Calculated properties

monoclinic CsAuF5 in C2/m, monoclinic by HISS (remark: without LO-TO splitting) → top zone-centre optical mode 635 cm^-1
CdTiTeO6 in P312 by GGA-PBEsol → compression modulus 123 GPa
monoclinic Sr2MnMgO2Se2 in Cm, monoclinic by PET-OMat-S (machine-learned potential) → G_VRH 24.95 GPa, Young's modulus E in the Hill approximation 64.72 GPa, frequency of the highest optical mode at Γ in the computed cell 613.9 cm^-1, Poisson's ratio (Voigt–Reuss–Hill average) 0.297, longitudinal sound speed in the polycrystalline material 4.580 km s⁻¹, aggregate shear-wave velocity VS 2.461 km s⁻¹
orthorhombic SrSiSn3 in Fmm2, orthorhombic, constrained to the SrAlSn3 lattice by GGA-PBEsol (remark: doubtful) → average DOS within approximately ±0.2 eV of the Fermi level 0.404 states/eV per atom
monoclinic KTlLi3I5 in Cm, monoclinic by r²SCAN (remark: doubtful) → directionally averaged hole effective mass (harmonic mean) 1.491 m₀
Na2SnGeCl6 in R3 by HISS → electron effective mass 1.11 m₀
rhombohedral RbIrS2 in R-3m, rhombohedral by PET-MAD-S 1.6 (machine-learned potential) → lowest q = 0 optical phonon frequency ν_opt (minus sign if imaginary) 77.47 cm^-1
orthorhombic Zr2Si3C5 in Imm2, orthorhombic by PET-OMat-S (machine-learned potential) → enthalpy of formation -0.13 eV per atom
orthorhombic Al3BP3Sb in Pmm2, orthorhombic, constrained to the Al3BP3As lattice by AM05 → calculated energy band gap 0.00 eV
Y2NiN2 in I4/mmm by r²SCAN (remark: doubtful) → electron-phonon resistivity at 300 K 30.6 uOhm cm
Ti2MoZr6N3 in C2/m by PBEsol+DMFT → maximum dynamically screened moment of a d shell in the paramagnetic state 0.186 Bohr magnetons, largest instantaneous d-shell moment m_inst 1.794 Bohr magnetons, effective mass enhancement 1.082
orthorhombic SeO2 in Pmc2_1, orthorhombic by r2SCAN+D3(BJ) → atomic volume 14.2 Å^3/atom; vs expt.: SeO2 (P42/mbc): volume 14.65 Å³/atom (173 K, diffraction)